Crystal	Space group	System	Method	Remark	Result	experiment
NaAsSe3	C2/m, monoclinic	-	r²SCAN	-	calculated smallest direct gap 1.328 eV	-
double perovskite Ba2ScNbO6	Fm-3m	-	HISS	-	calculated smallest direct gap 4.984 eV	-
SnPbSeTe	P63mc, hexagonal	-	GW (G0W0 from r2SCAN)	-	calculated smallest direct gap 1.268 eV	-
BaCu2GeS4	P3121, trigonal	3 GPa	r2SCAN+D3(BJ)-ATM	-	calculated smallest direct gap 1.714 eV	BaCu2GeS4 (P3121) at ambient pressure: band gap 2.47 eV (powder)
Pb2AlTaO6	Fm-3m, cubic	-	PBEsol	-	calculated smallest direct gap 2.634 eV	-
K2SBr6	Fm-3m, cubic	with the lattice vectors of K2SCl6	HLE17	-	calculated smallest direct gap 1.871 eV	-
AlNbO4	P2/c, monoclinic	-	HSE06	-	calculated smallest direct gap 4.902 eV	-
AlB3N4	P-4m2, tetragonal	+3% strain along the [110] axis, no transverse cell relaxation	HSE06	-	calculated smallest direct gap 4.716 eV	-
CaZrHf2O7	C2, monoclinic	(001)-plane biaxial strain: +2%	HSE06	-	calculated smallest direct gap 6.158 eV; energy relative to the unstrained cell 7.524 meV/atom; mean in-plane stress, positive in tension 3.829 GPa	-
InGa2P3	P3m1	+1.6% biaxial strain in the (0001) plane, other dimensions held	PBEsol	-	calculated smallest direct gap 0.787 eV	-
zinc-blende ZnS	-	uniaxial strain ∥ [001]: -3%	HSE06	-	calculated smallest direct gap 3.170 eV	unstrained ZnS (β, F-43m): band gap 3.6 eV (0 K)
NaLi2As	Fm-3m	on the lattice of NaLi2Sb	HSE06	-	calculated smallest direct gap 1.362 eV	-
In2GaN3	P-3m1, trigonal	uniaxial strain ∥ [0001]: +0.75%	r²SCAN	-	calculated smallest direct gap 0.993 eV	-
BaZnOS	P63mc	-	PBEsol+U	-	calculated smallest direct gap 2.462 eV	-
Ca2Zn2AsS2Cl	Imm2	-	HSE06	-	calculated smallest direct gap 1.503 eV	-
Mg3BeS2Se2	R3m	-	GW (G0W0 from HSE06)	-	calculated smallest direct gap 4.534 eV	-
Au2CaSnSe2Te2	C2, monoclinic	-	HISS+SOC	doubtful: the cells may differ in a second way, such as a distortion that only some of them made, so their differences needn't come from the stated change	calculated smallest direct gap 2.335 eV	-
NaK2AgO2	I4/mmm, tetragonal	-	PBEsol	-	calculated smallest direct gap 1.353 eV	-
ordered Hf0.5Zr0.5O2	P-4m2, tetragonal	5 GPa	Hartree-Fock	-	calculated smallest direct gap 15.01 eV	-
TiSiC2	P-4m2, tetragonal	uniaxial strain ∥ [001]: -1%	LDA	-	calculated smallest direct gap 0.250 eV	-
Na2HgBr2I2	P1, triclinic	-	GW (G0W0 from r2SCAN)	-	calculated smallest direct gap 4.743 eV	-
Ga6As5Sb	P-4m2, tetragonal	with the lattice vectors of Al6As5Sb	GW (G0W0 from HSE06)	-	calculated smallest direct gap 1.304 eV	-
Sc2Se3	R-3, rhombohedral	-	TASK	-	calculated smallest direct gap 2.036 eV	Sc2Se3 (Fddd): band gap 2.13 eV
H4ZnO2Br2	C2/m, monoclinic	-	PBEsol	-	calculated smallest direct gap 3.392 eV	-